First-principles data

| compound | symmetry | theory | result | observed |
|---|---|---|---|---|
| NaGdCuI5 | P-1 | r2SCAN | mass per unit volume 4.66 g/cc; E_hull (compound itself excluded from the hull) 39 meV/atom; cohesive energy 3.10 eV per atom | - |
| K2Ho4O7 | R32, #155 | r2SCAN | atomic volume 23.6 Å3/atom | - |
| Ag4Sn3Se5 | R3m, #160 | PBE | net magnetization 0.00 Bohr magnetons per atom | - |
| BaCO3 | P6_3mc, #186 | r2SCAN | mass per unit volume 4.33 g/cc; E_hull (compound itself excluded from the hull) 17 meV/atom; cohesive energy 6.07 eV per atom | BaCO3 (Pnma): density 4.3 g/cm³ (synthetic) |
| (NO2)CoNF4 | P-1, #2 | r2SCAN+U+rVV10 | mass per unit volume 2.77 g/cc; E_hull (compound itself excluded from the hull) -9 meV/atom | - |
| K2Ca3Ge8 | P1, #1 | r2SCAN | mass per unit volume 3.42 g/cc; cohesive energy 3.32 eV per atom | - |
| RaBaI3 | Cmc21 | r2SCAN+rVV10 | E_form -1.86 eV per atom | - |
| LiMn2AgAs2 | P4/nmm, #129 | HSE06 | E_form -0.51 eV per atom | - |
| ThNbAsH | P4/nmm, #129 | r2SCAN | net magnetization 0.00 Bohr magnetons per atom | - |
| CuFeSe2 | P-42m, #111 | r2SCAN | atomic volume 21.5 Å3/atom | CuFeSe2 (P-42c): volume 21.12 Å³/atom (diffraction) |
| Ba2SbH | P4/nmm, #129 | r2SCAN | high-frequency dielectric constant ε∞ (r2SCAN) 8.13 | - |
| Cs2CdTcCl6 | Fm-3m, #225 | r2SCAN | largest atomic magnetic moment 3.79 μ_B; volume magnetization μ0M 0.20 T | - |
| SrBe4O5 | C2 | r2SCANh | calculated VBM–CBM gap 5.79 eV | - |
| CrCoGe | P6_3/mmc, #194 | PBE | E_form -0.12 eV per atom | - |
| NaGeB3 | Cm, #8 | r2SCAN | atomic volume 12.4 Å3/atom | - |
| BaLa2S4 | Cmcm | r2SCAN | E_form -2.48 eV per atom | - |
| RuSi4P4 | P1, #1 | r2SCAN | atomic volume 17.5 Å3/atom | - |
| SrIF | P4/nmm, #129 | r2SCAN+U ΔSCF, scaled to measurement | est. lowest Eu(II) 4f-to-5d transition energy in absorption 3.02 eV | - |
| Rh5Be4Ge | R-3m, #166 | r2SCAN | E_form -0.67 eV per atom | - |
| NiCrF5 | Immm | r2SCAN+U | E_form -2.63 eV per atom | - |
| CaAu4Cd2 | I4/mmm, #139 | r2SCAN | E_form -0.49 eV per atom | - |
| K2CuAuBr6 | P2_1, #4 | r2SCAN+rVV10 | net magnetization 0.00 Bohr magnetons per atom | - |
| Ba4Ru3O10 | Cmce, #64 | HSE06 | calculated VBM–CBM gap 1.59 eV | - |
| La3Ru4Sn4 | I-43m, #217 | r2SCAN | B0 110 GPa | - |